formula; symmetry; method; mean atomic volume [Å³/atom]; expt.
Nb₃Te₄; P6₃/m; DFT (LDA); 25; volume 25.69 Å³/atom (diffraction)
ErSbO4; P-1; DFT-r2SCAN; 12; -